Computed values

At the DFT (r2SCAN) level, MnIn (P6/mmm) (+2% axial strain in the [11-20] direction) shows a volume of 22 Å³/atom.

According to hybrid DFT (HSE06), Pb3Sn2Se5 (Immm) has a calculated smallest direct gap of 0.277 eV.

According to HSE12s, CoNiB2 (Amm2) has a density of states within about 0.2 eV of the Fermi level of 0.302 states/eV per atom, a mean Fermi velocity of 5.534 10⁵ m/s, a shear modulus (Hill average) of 154.1 GPa, a Young's modulus (Hill average) of 397.3 GPa, a Poisson's ratio (Hill average) of 0.289 and a longitudinal speed of sound in a polycrystal of 8.237 km/s.

According to DFT (r2SCAN), K2PdS2 (Cmc21) has an energy of formation of -1.1 eV/atom.

In experiments on BaO (Fm-3m), the Poisson's ratio is 0.297 (isotropic average of measured elastic constants), the longitudinal speed of sound is 4.489 km/s (rock salt, 280 K, adiabatic, Hill average of single-crystal constants, ultrasonic pulse), the transverse speed of sound is 2.43 km/s (rock salt, 298 K, adiabatic, Hill average of single-crystal constants, ultrasonic pulse) and the Debye temperature is 370 K (rock salt, calorimetric, from very high temperature heat capacity). At the DFT-PBEsol level, rock salt BaO shows a Poisson's ratio (Hill average) of 0.292, a longitudinal speed of sound in a polycrystal of 4.571 km/s, a transverse speed of sound in a polycrystal of 2.476 km/s and an elastic Debye temperature of 299.7 K.

At the DFT (r2SCAN) level, Al2WO6 (P-31m) (-3.6% (0001) biaxial strain) shows a lowest optical phonon at the zone centre (negative if imaginary) of 282.0 cm⁻¹, a mean electronic relative permittivity of 4.821, a long-wavelength refractive index (mean over directions) of 2.196 and a birefringence (extraordinary less ordinary index) of 0.208.

At the PET-OMat-S (machine-learned potential) level, Ca2PdNiZn (Imm2) (remark: without LO-TO splitting) shows a top optical phonon of 206 cm-1.

According to DFT-PBEsol, Cu2SiS3 (Imm2) has a shear modulus (Hill average) of 37.31 GPa, a Young's modulus (Hill average) of 98.85 GPa, a Poisson's ratio (Hill average) of 0.325, a longitudinal speed of sound in a polycrystal of 5.941 km/s and a transverse speed of sound in a polycrystal of 3.026 km/s.

As measured, Y2O3 (Ia-3) has a formation enthalpy of -1907 kJ/mol (298 K). According to DFT-PBEsol, monoclinic Y2O3 has an energy of formation of -3.6 eV/atom.

According to hybrid DFT (HSE06), SrGeBr6 (Fm-3m) (remark: without LO-TO splitting) has a top optical phonon of 208 cm-1.

At the PET-OMAD-S (machine-learned potential) level, Sc6Li2CdGa3 (Immm) shows a volume of 19 Å³/atom.

According to DFT (r2SCAN), 1T-PtTe2 (-0.5% axial strain in the [11-20] direction) has a lowest optical phonon at the zone centre (negative if imaginary) of 110.5 cm⁻¹.

According to rVV10, PNO2Br6 (C2/m) has a lowest optical phonon at the zone centre (negative if imaginary) of -496.8 cm⁻¹.

According to optB88-vdW, PbSi4C4Sn (P3m1) (on the lattice of GeSi4C4Sn) has a calculated band gap of 0.0 eV.

According to DFT (LDA), VTa4TiC6 (P-3m1) has a density of states within about 0.4 eV of the Fermi level of 0.363 states/eV per atom.

According to PET-OMAD-S (machine-learned potential), Mg2HgZnTe4 (Pmm2) has a shear modulus (Hill average) of 12.63 GPa, a Young's modulus (Hill average) of 34.16 GPa, a Poisson's ratio (Hill average) of 0.353, a longitudinal speed of sound in a polycrystal of 3.233 km/s, a transverse speed of sound in a polycrystal of 1.542 km/s and an elastic Debye temperature of 162.2 K.

According to DFT-PBEsol, TaPt (R-3m) has a phonon-limited resistivity at 300 K of 9 μΩ cm.

According to rVV10, IBr (Cmcm) (remark: doubtful: it relaxed to a cell whose proportions differ from the given one's by over 8%; without LO-TO splitting) has a top optical phonon of 172 cm-1.

According to TPSS, PtAu3 (P4/mmm) has a volume of 17 Å³/atom.

At the DFT (LDA) level, MoVP (P-62m) shows a calculated band gap of 0.0 eV.

According to DFT (r2SCAN), Rb2HfCl4Br2 (I4/m) has a lowest optical phonon at the zone centre (negative if imaginary) of 31.87 cm⁻¹, a mean electronic relative permittivity of 2.855, a long-wavelength refractive index (mean over directions) of 1.690 and a birefringence (extraordinary less ordinary index) of 0.042.

At the DFT (r2SCAN) level, Fe2AgAl3 (P4/mmm) shows a volume of 13 Å³/atom.

According to DFT (r2SCAN), Cs2SrF4 (I4/mmm) (+1% (001) biaxial strain) has a lowest optical phonon at the zone centre (negative if imaginary) of 22.98 cm⁻¹, a mean electronic relative permittivity of 2.144, a long-wavelength refractive index (mean over directions) of 1.464 and a birefringence (extraordinary less ordinary index) of 0.016.

At the DFT (r2SCAN) level, Ba4BiAsO8 (Cmmm) (+1.5% axial strain in the [100] direction) shows a volume of 17 Å³/atom.

According to DFT (LDA), HfTiS2Se2 (P2/m) has a density of states within about 0.4 eV of the Fermi level of 0.228 states/eV per atom.

At the WC level, Ta3Ir (Pm-3n) shows a density of states within about 0.2 eV of the Fermi level of 0.397 states/eV per atom.

At the DFT (r2SCAN) level, CuPS3 (P42/mnm) (+3.6% axial strain in the [001] direction) shows a static permittivity of 9.

At the PET-OMAD-S (machine-learned potential) level, MgZnO2 (R3m) (-0.5% biaxial strain in the (0001) plane) shows an energy relative to the unstrained cell of 0.447 meV/atom and a mean in-plane stress, positive in tension of -1.218 GPa.

According to DFT-PBEsol, Hg4S2SeTe (I-42m) has an energy of formation of -0.2 eV/atom.

At the DFT-PBEsol level, SiSn (I212121) shows an energy of formation of 0.1 eV/atom.

At the DFT-PBEsol level, Cd3Mg2STe4 (Imm2) shows a transverse speed of sound in a polycrystal of 1.651 km/s and an elastic Debye temperature of 174.8 K.

At the DFT (r2SCAN) level, chalcopyrite ZnGeAs2 (+3.6% (110) biaxial strain) shows an energy relative to the unstrained cell of 26.17 meV/atom and a mean in-plane stress, positive in tension of 4.903 GPa.